{"formula": "tetragonal PbSrSn₂O₆", "sg": "#123", "xc": "PBE0@PBE", "calculated direct band gap [eV]": 4.840}
{"formula": "orthorhombic MoNb₇N₈", "sg": "#47", "xc": "vdW-DF-C09", "enthalpy of formation [eV per atom]": -1.34}
{"formula": "wurtzite InN", "sg": "#186", "xc": "DFT (PBE)", "enthalpy of formation [eV per atom]": 0.10, "lab value": "formation enthalpy -4.8 kcal/mol, or -0.104 eV/atom (298 K)"}
{"formula": "Cu2Sb-type Mn₂Sb", "case": "[001] axis strained by +3%, remaining dimensions unchanged", "xc": "DFT (r2SCAN)", "net spin moment [μB per atom]": 0.00, "lab value": "Mn2Sb (P4/nmm): net moment 0.58 μB/atom (roughly, on a bulk sample)"}